DFT results

We ran r²SCAN+rVV10 on the (1 1 1) surface plane of KSiTe in Fm-3, cubic and found that its ionization potential is 3.93 eV.
When Ni2Y5Lu2 in C2/c, monoclinic is calculated with r²SCAN+rVV10 (remark: the magnetic order is undecided), the magnetic moment is 0.17 μB/atom.
We ran r²SCANh on rocksaline MoMgN2 and found that its volume is 9.6 Å³/atom. Measurements on it find a volume of 9.68 Å³/atom (298 K, diffraction).
We ran DFT-HSE06 on zinc germanium nitride in P-4m2, tetragonal and found that its calculated least direct gap is 2.51 eV and its density is 6.11 g/cm³. In the lab, ZnGeN2 (Pna21) shows a band gap of 3.4 eV (direct).
We ran DFT-r2SCAN on the (4 0 1) surface plane of Al7Ti3 in C2/m, monoclinic and found that its work function is 4.44 eV.
We ran DFT-r2SCAN on Zr4BaN6 in C2/c, monoclinic (temperature: 1000, phases: crystal) and found that its volume of the crystal at 1000 K, by ab initio dynamics is 16.03 Å³ per atom.
We ran r²SCANh on CsRb11O12C12N12 in C2, monoclinic and found that its formation energy is -1.07 eV/atom.
We ran the study of adsorption in HSE06+D4 (starting from r²SCAN's structures) on the (0 1 0) surface plane of Au8Cu2Pd5Zr5 in P2/c, monoclinic and found that its adsorption energy of H by HSE06+D4 is -0.53 eV.